{"compound": "vulcanite CuTe", "space_group": "Pmmn", "system": "no spin", "measured": "CuTe (Pmmn): volume = 21.37 Å³/atom (diffraction)", "method": "r²SCAN+rVV10", "mean atomic volume [Å^3/atom]": 23}
{"compound": "Sc-Mg-Ir compound Sc3MgIr4", "space_group": "R-3m, no. 166", "method": "r²SCAN", "calculated electronic band gap [eV]": 0.0}